When Nb3AlC2N2 [P3m1] is calculated with r²SCAN, the formation energy is -0.58 eV per atom.
When MnFeGa₂ [Fm3̄m] is calculated with GGA-PBEsol, the formation energy is -0.10 eV per atom.
We ran GGA-PBEsol on MnGeF₆ [P1̄] and found that its formation energy is -2.41 eV per atom.
We ran optB88-vdW on YNbN₂ [P6₃/mmc] and found that its formation energy is -1.74 eV per atom.
We ran MS0 on V₂Cr₃ [I4/mmm] and found that its formation energy is 0.03 eV per atom.
When TaRu₃Co₂ [P6̄m2] is calculated with r²SCAN, the formation energy is 0.21 eV per atom.
We ran vdW-DF2 on LiMgPdSn-type TiFeCoAl and found that its formation energy is -0.61 eV per atom.
When Au₂Cu₃ [R3̄m] is calculated with optB88-vdW, the formation energy is 0.05 eV per atom.
When Cd3ZnTeS3 [Pmm2] is calculated with HSE, the formation energy is -0.74 eV per atom.
When HgIn₄Bi₄Se [R3m] is calculated with GGA-PBEsol, the formation energy is 0.01 eV per atom.
When Ni3Sn-type LaAl₃ [P6₃/mmc] is calculated with HSE (remark: doubtful: it includes the strain energy of another functional's geometry), the formation energy is -0.53 eV per atom. Experimentally, it has a formation enthalpy of -176 kJ/mol, or -0.456 eV/atom (powder, direct calorimetry).
When SrAuSF [P4/nmm] is calculated with optB88-vdW, the formation energy is -2.10 eV per atom.